Simulation summary

Task: estimate the r2SCAN result for Bi1 Ti2 (I4/mmm, tetragonal) (remark: without LO-TO splitting).
Answer: maximum zone-center phonon frequency (no LO-TO splitting) 264 cm-1

Q: What does r2SCAN+rVV10 give for CdI2-type GeI2 (P-3m1) (remark: without LO-TO splitting)?
A: The maximum zone-center phonon frequency (no LO-TO splitting) is 175 cm-1.

Task: estimate the r2SCAN+U result for F6 Mn1 W1 (R-3, rhombohedral) (remark: without LO-TO splitting).
Answer: maximum zone-center phonon frequency (no LO-TO splitting) 635 cm-1

Q: What does r2SCAN+rVV10 give for Ag3 Sb1 Te3 (R-3, rhombohedral) (remark: without LO-TO splitting)?
A: The maximum zone-center phonon frequency (no LO-TO splitting) is 142 cm-1.

Task: estimate the r2SCAN+rVV10 result for Br1 Gd1 O1 (P4/nmm, tetragonal) (remark: without LO-TO splitting).
Answer: maximum zone-center phonon frequency (no LO-TO splitting) 516 cm-1

Task: estimate the r2SCAN result for Ca2LaAgS4 (P2/m) (remark: has imaginary modes; without LO-TO splitting).
Answer: maximum zone-center phonon frequency (no LO-TO splitting) 294 cm-1

Task: estimate the r2SCAN result for Sr2CuSi2O7 (P-421m) (remark: without LO-TO splitting).
Answer: maximum zone-center phonon frequency (no LO-TO splitting) 1014 cm-1

Q: What does r2SCAN give for O6 Sr2 V1 Y1 (C2/m, monoclinic) (remark: has imaginary modes; without LO-TO splitting)?
A: The maximum zone-center phonon frequency (no LO-TO splitting) is 788 cm-1.

Task: estimate the r2SCAN result for F2 Ge2 O3 (P-1, triclinic) (remark: without LO-TO splitting).
Answer: maximum zone-center phonon frequency (no LO-TO splitting) 897 cm-1

Task: estimate the r2SCAN result for Ga2 S1 Se2 (Cc, monoclinic) (remark: without LO-TO splitting).
Answer: maximum zone-center phonon frequency (no LO-TO splitting) 333 cm-1

Task: estimate the r2SCAN+U result for F4 In1 V1 (C2/c, monoclinic) (remark: without LO-TO splitting).
Answer: maximum zone-center phonon frequency (no LO-TO splitting) 587 cm-1

Q: What does r2SCAN+rVV10 give for In2 Te6 Zn3 (R3, rhombohedral) (remark: without LO-TO splitting)?
A: The maximum zone-center phonon frequency (no LO-TO splitting) is 200 cm-1.

Q: What does r2SCAN give for As1 O4 Tl1 Zn1 (P2_1, monoclinic) (remark: without LO-TO splitting)?
A: The maximum zone-center phonon frequency (no LO-TO splitting) is 867 cm-1.

Q: What does r2SCAN+rVV10 give for Se2 Th1 (Pnma, orthorhombic) (remark: without LO-TO splitting)?
A: The maximum zone-center phonon frequency (no LO-TO splitting) is 204 cm-1.

Q: What does r2SCAN+rVV10 give for RbAlSe2 (Fddd) (remark: without LO-TO splitting)?
A: The maximum zone-center phonon frequency (no LO-TO splitting) is 449 cm-1.

Task: estimate the r2SCAN result for KBH4 (P42/nmc) (remark: without LO-TO splitting).
Answer: maximum zone-center phonon frequency (no LO-TO splitting) 2403 cm-1
Measurements on KBH4 (Fm-3m) find a highest zone-centre phonon of 2312 cm⁻¹ (powder, 295 K, Raman).

Q: What does r2SCAN give for Hg1 S3 Zn2 (Fdd2, orthorhombic) (remark: without LO-TO splitting)?
A: The maximum zone-center phonon frequency (no LO-TO splitting) is 332 cm-1.

Q: What does r2SCAN give for Mg1 P4 (P2_1/c, monoclinic) (remark: without LO-TO splitting)?
A: The maximum zone-center phonon frequency (no LO-TO splitting) is 490 cm-1.

Task: estimate the r2SCAN result for CoC2N4H2 (Pnnm, orthorhombic) (remark: without LO-TO splitting).
Answer: maximum zone-center phonon frequency (no LO-TO splitting) 3455 cm-1

Q: What does r2SCAN+U give for Bi2 Co1 Fe1 O6 (P4mm, tetragonal) (remark: has imaginary modes; without LO-TO splitting)?
A: The maximum zone-center phonon frequency (no LO-TO splitting) is 744 cm-1.

Task: estimate the r2SCAN+U result for B6 Ba7 Mn1 O18 (R-3, rhombohedral) (remark: without LO-TO splitting).
Answer: maximum zone-center phonon frequency (no LO-TO splitting) 1311 cm-1

Task: estimate the r2SCAN result for double perovskite Ba2CaIrO6 (remark: without LO-TO splitting).
Answer: maximum zone-center phonon frequency (no LO-TO splitting) 775 cm-1

Q: What does r2SCAN give for Ag3 O8 Pd1 Sc3 (C2/m, monoclinic) (remark: without LO-TO splitting)?
A: The maximum zone-center phonon frequency (no LO-TO splitting) is 608 cm-1.

Q: What does r2SCAN+rVV10 give for Ge4 Se1 Sn1 Te4 (R3m, rhombohedral) (remark: without LO-TO splitting)?
A: The maximum zone-center phonon frequency (no LO-TO splitting) is 184 cm-1.

Q: What does r2SCAN give for Ag2 O5 S1 (C2/m, monoclinic) (remark: without LO-TO splitting)?
A: The maximum zone-center phonon frequency (no LO-TO splitting) is 1192 cm-1.

Q: What does r2SCAN give for MoPt2-type VPt2 (Immm, orthorhombic) (remark: without LO-TO splitting)?
A: The maximum zone-center phonon frequency (no LO-TO splitting) is 229 cm-1.

Task: estimate the r2SCAN+rVV10 result for In1 Mg1 Sc1 Se3 (Cmcm, orthorhombic) (remark: has imaginary modes; without LO-TO splitting).
Answer: maximum zone-center phonon frequency (no LO-TO splitting) 368 cm-1

Task: estimate the r2SCAN+rVV10 result for Bi1 O1 Se2 Y1 (P4/nmm, tetragonal) (remark: without LO-TO splitting).
Answer: maximum zone-center phonon frequency (no LO-TO splitting) 490 cm-1

Task: estimate the r2SCAN result for O5 Pb1 Ti2 (Pmmn, orthorhombic) (remark: without LO-TO splitting).
Answer: maximum zone-center phonon frequency (no LO-TO splitting) 870 cm-1

Q: What does r2SCAN+U give for 1:2 ordered perovskite Ba3CoTa2O9 (remark: without LO-TO splitting)?
A: The maximum zone-center phonon frequency (no LO-TO splitting) is 813 cm-1.

Q: What does r2SCAN give for RbZnBe3F9 (P-6c2) (remark: without LO-TO splitting)?
A: The maximum zone-center phonon frequency (no LO-TO splitting) is 993 cm-1.

Q: What does r2SCAN+rVV10 give for Ca1 Sb1 Sr1 (I4/mmm, tetragonal) (remark: without LO-TO splitting)?
A: The maximum zone-center phonon frequency (no LO-TO splitting) is 218 cm-1.